Computed values

When Zr4S2TeSe5 (space group P1) is calculated with HSE06+D3(BJ), the hole mass (harmonic mean over directions) is 0.247 m_e.
When SnCl3Br (space group Pmn21) (pressurized to 3 GPa) is calculated with HSE06+D3, the lattice constant a is 7.254 Å, the lattice constant b is 6.361 Å, the lattice constant c is 5.992 Å, the density is 3.663 g/cm³, the mean distance to the nearest neighbour is 2.309 Å and the shortest distance from Cl to its first shell of neighbours is 2.284 Å.
When the zirconium ruthenium nickel silicide ZrRuNiSi2 (space group I-4m2) is calculated with SevenNet-0 (machine-learned potential), the shear modulus (Hill average) is 42.19 GPa, the Young's modulus (Hill average) is 117.0 GPa, the elastic constant C11 is 199.9 GPa, the elastic constant C12 is 136.3 GPa, the elastic constant C13 is 157.7 GPa and the elastic constant C33 is 274.3 GPa.
When Ga6AlAsSb6 (space group Imm2) (uniaxial strain ε = +1% along [100]) is calculated with r2SCAN meta-GGA, the volume is 28.1 Å³/atom.
We ran r2SCAN meta-GGA on the lanthanum gold zinc silicide La2AuZnSi2 (space group P-6m2) and found that its energy of formation is -0.82 eV/atom.
We ran HSE06+D3(BJ) on Sn4TiS4Se6 (space group P3m1) (+2.25% (0001) biaxial strain, out-of-plane dimension fixed) and found that its computed smallest direct gap is 1.044 eV, its energy relative to the unstrained cell is 11.51 meV/atom and its mean in-plane stress, positive in tension is 3.422 GPa.
When Cd3Hg2S4Te (space group R3m) is calculated with DFT (PBEsol) (remark: metallic, and in good metals electrons carry most of the heat; the lattice part leaves out scattering by electrons, so may be too high), the lowest optical phonon at the zone centre (negative if imaginary) is 17.08 cm⁻¹, the mean lattice thermal conductivity at 300 K is 1.025 W/(m K), the lattice thermal conductivity across the c axis at 300 K is 1.363 W/(m K) and the mean lattice thermal conductivity at 300 K with a single isotope of each element is 1.044 W/(m K).
We ran DFT (PBEsol) on NaBeAs (space group P-6m2) (remark: without LO-TO splitting) and found that its top optical phonon is 588 cm-1.
We ran r2SCAN meta-GGA on hexagonal LiO and found that its lowest optical phonon at the zone centre (negative if imaginary) is 135.6 cm⁻¹, its mean electronic relative permittivity is 2.878, its long-wavelength refractive index (mean over directions) is 1.696 and its birefringence (extraordinary less ordinary index) is 0.303.
When the rhodium germanide Rh2Ge (space group P-62m) is calculated with HSE06 hybrid DFT (remark: doubtful: it includes the strain energy of another functional's geometry), the energy of formation is -0.54 eV/atom.
When GaGeSb2 (space group R-3m) is calculated with DFT (PBEsol), the elastic constant C13 is 57.76 GPa, the elastic constant C33 is 83.86 GPa, the elastic constant C44 is 47.79 GPa, the Poisson's ratio (Hill average) is 0.329, the longitudinal speed of sound in a polycrystal is 3.842 km/s and the transverse speed of sound in a polycrystal is 1.940 km/s.
When the yttrium scandium germanide YScGe2 (space group Amm2) is calculated with DFT (PBEsol), the bulk modulus is 92 GPa.
We ran r2SCAN+rVV10 on hexagonal FeGe (space group P6/mmm) and found that its net moment is 1.12 μB/atom. In experiments on FeGe (cubic B20, P213), the saturation moment per atom is 0.5 μB.
When MgPd5 intermetallic (space group Cmmm) ((001) plane strained biaxially by +2.4%) is calculated with PET-MAD-S 1.6 (machine-learned potential) (remark: without LO-TO splitting), the top optical phonon is 262 cm-1.
When Cd2Zn3S4Se (space group Imm2) is calculated with Stillinger-Weber (force field), the shear modulus (Hill average) is 31.90 GPa, the Young's modulus (Hill average) is 83.58 GPa, the Poisson's ratio (Hill average) is 0.310, the longitudinal speed of sound in a polycrystal is 4.973 km/s, the transverse speed of sound in a polycrystal is 2.609 km/s and the elastic Debye temperature is 308.8 K.
When MgTa2O6 (space group P42/mnm) (-1.5% biaxial strain in the (001) plane) is calculated with revTPSS, the computed smallest direct gap is 3.183 eV. In the lab, MgTa2O6 (P42/mnm) shows an optical gap of 4.28 eV (at an unstated temperature, from the absorption edge in transmission, on a single crystal).